Calculated properties

monoclinic Si7C in Pm, #6 by MACE-MPA-0 (machine-learned potential) => ΔH_f 0.2 eV atom⁻¹
hexagonal rubidium potassium sodium phosphide (RbKNaP) in P6_3mc, #186 by SOGGA11 (remark: doubtful: it relaxed to a cell whose proportions differ from the given one's by over 8%; without LO-TO splitting) => highest phonon wavenumber at q = 0 (without LO–TO splitting) 182 1/cm
B2 RuAl, under uniaxial strain of -1.5% in the [111] direction by GGA-PBEsol => electrical resistivity at 300 K 6 μΩ·cm [observed: unstrained RuAl (Pm-3m): resistivity = 14.3 μΩ cm (polycrystal, 300 K, van der Pauw)]
Zr2ZnAl in Cmmm by MS-PBEl => ΔH_f -0.4 eV atom⁻¹
SrCaO2 in P4/mmm by r²SCAN => cell volume per atom 16 Å³ per atom
orthorhombic Ca-Mg-Pd compound Ca2MgPd2 in Immm, #71 by SevenNet-0 (machine-learned potential) => ΔH_f -0.7 eV atom⁻¹
orthorhombic zinc cadmium oxide (Zn3CdO4) in Pmmm, #47 by GGA-PBEsol => elastic Debye temperature θ_D 436.7 K
trigonal Ga3BN3P in P3m1, #156 by HISS => calculated smallest valence-to-conduction band gap at the same k-point 2.083 eV
CuCdAlS3 in Cm by SCAN (remark: doubtful: it includes the strain energy of another functional's geometry) => ΔH_f -0.9 eV atom⁻¹
monoclinic In2Al2N3As in C2, #5 by GW (G0W0@HSE06) => calculated bandgap 1.1 eV
hexagonal Mg-Pt-In compound Mg6PtIn2 in P-62m, #189 by SCAN => ΔH_f -0.5 eV atom⁻¹
tetragonal Ti-Au-Rh compound Ti3AuRh2 in P4/mmm, #123 by GGA-PBEsol => elastic constant C13 165.1 GPa, elastic constant C33 250.4 GPa, elastic constant C44 59.09 GPa, largest local magnetic moment (spin contribution) 0.100 Bohr magnetons, Poisson's ratio (Voigt–Reuss–Hill average) 0.374, polycrystalline P-wave velocity 5.047 km/s
tetragonal Pd-Cu-Sn compound Pd2Cu2Sn in I4mm, #107 by HSE => ΔH_f -0.3 eV atom⁻¹
CsCl-type RhIn by HSE03 => cell volume per atom 16 Å³ per atom [observed: volume = 16.32 Å³/atom (diffraction)]
InGaAlP2As in Cm by GGA-PBEsol => ΔH_f -0.3 eV atom⁻¹
monoclinic Ir-Cu-Zn compound Ir2CuZn in C2/m, #12 by GGA-PBEsol => bulk modulus K 254 GPa
PdCd in Pnma by GGA-PBEsol => cell volume per atom 17 Å³ per atom [observed: PdCd (P4/mmm): volume = 16.64 Å³/atom (diffraction)]
cubic Hf-Au-Cu compound HfAuCu4 in F-43m, #216, biaxial ε_∥ = +2%, (001) plane by r2SCAN+SOC => electronic DOS in a window of about ±0.2 eV centered on the Fermi energy 0.503 states/eV per atom, strain energy per atom 8.992 meV atom⁻¹, mean in-plane stress σ_∥ (positive = tensile) 5.106 GPa
monoclinic TaNb2S6H3 in Cm, #8 by r2SCAN+D3(BJ) (remark: without LO-TO splitting) => highest phonon wavenumber at q = 0 (without LO–TO splitting) 1462 1/cm
rhombohedral scandium yttrium aluminum nitride (Sc2YAl2N5) in R3m, #160, +3% equibiaxial strain in (0001), other strain components zero by HISS (remark: without LO-TO splitting) => highest phonon wavenumber at q = 0 (without LO–TO splitting) 723 1/cm
orthorhombic CdPb2SSe2 in Cmc2_1, #36 by r²SCAN => ΔH_f -0.7 eV atom⁻¹
monoclinic BaCoSO in P2_1/m, #11 by PET-OMat-S (machine-learned potential) => cell volume per atom 20 Å³ per atom
orthorhombic calcium platinum lead oxide (CaPtPb2O6) in Cmmm, #65, at 2.5 gigapascals by r²SCAN => lowest optical phonon frequency at Γ (imaginary shown as negative) 73.06 1/cm
orthorhombic Al4CSO3 in Cmc2_1, #36 by GGA-PBEsol => bulk modulus K 126 GPa
cubic Nb-Ag-Cu compound NbAgCu4 in F-43m, #216 by r2SCAN-L => cell volume per atom 14 Å³ per atom
tetragonal copper aluminum iodide (CuAlI4) in I-4, #82 by HSE => lowest optical phonon frequency at Γ (imaginary shown as negative) 32.07 1/cm
tetragonal cesium lithium chloride (CsLiCl2) in P4/nmm, #129 by r²SCAN => cell volume per atom 28 Å³ per atom
orthorhombic zirconium sulfide (ZrS2) in Pbca, #61 by DFT-LDA => cell volume per atom 19 Å³ per atom
orthorhombic Mn-Fe compound MnFe in Cmmm, #65 by GGA-PBEsol (remark: doubtful) => electronic DOS in a window of about ±0.2 eV centered on the Fermi energy 0.976 states/eV per atom, largest local magnetic moment (spin contribution) 1.421 Bohr magnetons
CdIn2Te4 in I4/m by r²SCAN => lowest optical phonon frequency at Γ (imaginary shown as negative) 46.22 1/cm
tetragonal copper telluride (Cu3Te2) in P4mm, #99 by SevenNet-0 (machine-learned potential) => ΔH_f 0.0 eV atom⁻¹
trigonal PtSn2S5Se in P3m1, #156 by rVV10 => cell volume per atom 23 Å³ per atom